Calculated properties

We ran DFT (PBE) on IrAuBe2 in Fm-3m and found that its volume is 11.8 Å³/atom. When Sr3Ca5Hf4O16 in C2 (gap: G0W0, wavelength: 589, thickness: 500) is calculated with r²SCAN with independent particles and G0W0's gap, where absorption reaches 1 per μm (remark: 0.33 eV above the gap), the photon energy at which absorption reaches 1 per μm is 6.50 eV. We ran r2SCAN meta-GGA on Pb2ZnF6 in Cmce and found that its formation energy is -2.58 eV/atom. When InP: InP with 1 P, 1 Si, 1 Zn and 1 H added, and 2 In removed, structure 7427f5 is calculated with PBEsol, the energy from the start is -0.45 eV. When Ru: the Ru(0001) surface with 2 O and 1 H added, structure 756e19 is calculated with PBEsol, the energy from the start is -0.98 eV. When KScO2 in R-3m is calculated with G₀W₀@r²SCAN, the calculated least direct gap by G0W0 with spin-orbit coupling is 6.87 eV and the calculated excess of the least direct gap over the band gap by G0W0 with spin-orbit coupling is 0.56 eV. We ran r2SCAN meta-GGA on K3VO4·3H2O in R3 and found that its net magnetic moment is 0.00 μB/atom. We ran HSE06+D3 on zinc-blende BAs and found that its net magnetic moment is 0.00 μB/atom. We ran r²SCAN, with faces that PET-OMat relaxed and DFT didn't on K2ZnF4 in I4/mmm and found that its formation energy of a 5 nm particle, from slabs that a learned potential alone relaxed is -2.838 eV per atom. We ran r²SCAN+rVV10 on Hf2N2Te in P-3m1 and found that its volume is 16.2 Å³/atom. We ran PBE (five facets) on RhMg (B2) for Mg richness = 1 and found that its mean work function is 3.05 eV and its mean surface stress is -0.0738 N/m. When RbPbBr3 in R-3 is calculated with r²SCAN+rVV10, the formation energy is -1.41 eV/atom. When LaCu5 in Cmcm (pH: 7) is calculated with a Pourbaix diagram (r²SCAN, with tabulated energies of ions and oxides), the driving force to decompose in water at pH 7 and 0 V is 0.94 eV per atom, the share of its atoms other than O and H that dissolve or leave as gas at pH 7 and 0 V is 17 % and the volume of the solids with oxygen that it turns into at pH 7 and 0 V, over its own is 0.0. We ran DFT (PBEsol) on Sb-doped Ag (dilute limit, −1.4 GPa, 375 °C) (remark: positive pressure is hydrostatic tension) and found that its solute's relaxation volume is 6.74 Å³ and its attempt frequency is 2.10 THz. We ran rev-vdW-DF2 on Cs7BiTe in Amm2 and found that its density is 3.69 g/cm³ and its states at Fermi level is 0.403 per eV per atom. We ran r2SCAN meta-GGA on SnGeO4 in P2/c and found that its binding energy of a hydrogen-like donor is 21.95 meV, its orbital radius of a hydrogen-like donor is 25.5 Å and its static permittivity that screens a point charge is 12.8.